Computed values

We ran r2SCAN on HfCaN2 (space group P4/nmm, #129) (remark: without LO-TO splitting) and found that its highest phonon wavenumber at q = 0 (without LO–TO splitting) is 764 cm^-1.
When CO2 (space group R-3c, #167) (at 3 gigapascals) is calculated with rVV10 (remark: without LO-TO splitting), the highest phonon wavenumber at q = 0 (without LO–TO splitting) is 2330 cm^-1. When CO2 (alpha-CO2 (cubic), Pa-3) is measured, the highest zone-centre phonon is 2344 cm⁻¹ (film, 65 K, infrared transmission spectroscopy).
We ran r2SCAN on Al4P2AsSb (space group Pmm2, #25) (at 0.5 gigapascals) (remark: without LO-TO splitting) and found that its highest phonon wavenumber at q = 0 (without LO–TO splitting) is 408 cm^-1.
We ran HSE06 on Heusler AlNi2Ta (under biaxial strain of +1% in the (001) plane) (remark: without LO-TO splitting) and found that its highest phonon wavenumber at q = 0 (without LO–TO splitting) is 310 cm^-1.